Fe2CoPd (Pmmm) by r2SCAN → density of states within about 0.2 eV of the Fermi level 0.782 states/eV per atom, mean Fermi velocity 3.402 10⁵ m/s, spin polarisation near the Fermi level -69.51 %, largest spin moment on one atom 3.036 μB
In2AlN3 (P-3m1), at 2 GPa by revPBE+D3(BJ) → calculated band gap 1.21 eV
Sn<sub>4</sub>S<sub>2</sub>SeTe, isolated sheet by PBEsol → mean distance to the nearest neighbour 2.659 Å, height between the outermost atoms 2.981 Å, lattice constant a 4.192 Å, lattice constant b 8.654 Å, mean distance from the Sn site to its first shell of neighbours 2.745 Å
InCl (#63), -2.4% uniaxial strain along [010] by PBEsol → calculated smallest direct gap 1.051 eV
Pb<sub>2</sub>Zn<sub>2</sub>As<sub>3</sub>P (#160) by PBEsol → formation energy 0.05 eV/atom
CdTeMoO<sub>6</sub>, isolated sheet, +3% uniaxial strain in its plane, at right angles to a shortest lattice vector by LDA → energy relative to the unstrained cell 2.154 meV/atom, uniaxial stress, positive in tension 1.880 N/m
CuCdPF (#187) by LDA → density of states within about 0.2 eV of the Fermi level 0.244 states/eV per atom, mean Fermi velocity 6.786 10⁵ m/s
Al<sub>2</sub>GaInSe<sub>6</sub> (#164), -1.5% biaxial strain in the (10-10) plane by PBE+D3(BJ) → density of states within about 0.2 eV of the Fermi level 0.342 states/eV per atom, energy relative to the unstrained cell 1.811 meV/atom, mean in-plane stress, positive in tension -0.841 GPa
ScBi2AlO6 (P-6m2) by MACE-MPA-0+D3(BJ) (machine-learned potential) → bulk modulus 139 GPa
Ca3AsSb (Pm-3m), +2.4% uniaxial strain along [110], other dimensions held by GW (G0W0 from PBE) → calculated band gap 0.84 eV
ZnFeSSe (#8), +2.4% biaxial strain in the (001) plane, other dimensions held by vdW-DF-cx → net magnetic moment 0.00 μB/atom
ReMoSe<sub>4</sub> (#8) by PET-OMat-S (machine-learned potential) (remark: doubtful: it includes the strain energy of another functional's geometry) → formation energy -0.41 eV/atom
NbTi<sub>2</sub>Zr<sub>2</sub>N<sub>5</sub> (#71) by r2SCAN → volume 10.9 Å³/atom
fluorite-type MgF2 (Fm-3m) by r2SCAN → calculated band gap 7.34 eV; vs lab value: MgF2 (P42/mnm): band gap 12.2 eV
Bi2Fe2Ga2O9 (Pbam) by PBE+U → net magnetic moment 0.00 μB/atom
α-GeS (Pnma) by HSE06 → calculated band gap 1.40 eV; vs lab value: band gap 1.6 eV
SnGeSeTe (R3m), +2% uniaxial strain along [0001] by LDA → volume 26.3 Å³/atom
VTaS<sub>5</sub> (#107), at 1 GPa by optB88-vdW → calculated band gap 0.00 eV
TiPbNAs (#156) by PET-OMat-S (machine-learned potential) (remark: without LO-TO splitting) → highest zone-center phonon frequency 576 cm-1
PbGe (#216) by PET-OMAD-S (machine-learned potential) → volume 31.6 Å³/atom
Na2ZnO2 (Ibam) by PBEsol+D3(BJ) → mean electron effective mass 0.29 m_e
In<sub>2</sub>AsSb (#115), -2.25% biaxial strain in the (100) plane, other dimensions held by LDA → energy relative to the unstrained cell 12.47 meV/atom, mean in-plane stress, positive in tension -3.055 GPa
hexagonal MoP by vdW-DF-cx → volume 14.3 Å³/atom; vs lab value: volume 14.35 Å³/atom (diffraction)
ThNa<sub>2</sub>F<sub>6</sub> (#189) by SevenNet-0 (machine-learned potential) (remark: without LO-TO splitting) → highest zone-center phonon frequency 443 cm-1
Nb<sub>2</sub>CSi (#59) by r2SCAN → density 6.583 g/cm³, mean distance to the nearest neighbour 2.247 Å, lattice constant a 3.140 Å, lattice constant b 4.801 Å, lattice constant c 7.561 Å, mean distance from the Nb site to its 2 nearest neighbours 2.147 Å
WHfO<sub>5</sub> (#6), -1.5% biaxial strain in the (100) plane by SevenNet-0 (machine-learned potential) → energy relative to the unstrained cell 3.480 meV/atom, mean in-plane stress, positive in tension -2.882 GPa
PbBaGe<sub>2</sub>O<sub>6</sub> (#123) by MACE-MPA-0 (machine-learned potential) → volume 12.3 Å³/atom
YSc2N3 (I4/mmm), -2.25% biaxial strain in the (110) plane by CHGNet 0.3.0 (machine-learned potential) → energy relative to the unstrained cell 11.66 meV/atom, mean in-plane stress, positive in tension -6.707 GPa
CrSrBa<sub>2</sub>O<sub>5</sub> (#140) by PBE+U → volume 17.1 Å³/atom
Al2NP (R3m) by PBE → formation energy -0.66 eV/atom
AlGaAs<sub>2</sub> (#156), -2.4% biaxial strain in the (0001) plane, other dimensions held by PBE → calculated band gap 1.01 eV
Ga<sub>3</sub>CoZr<sub>5</sub> (#193) by PBE → net magnetic moment 0.00 μB/atom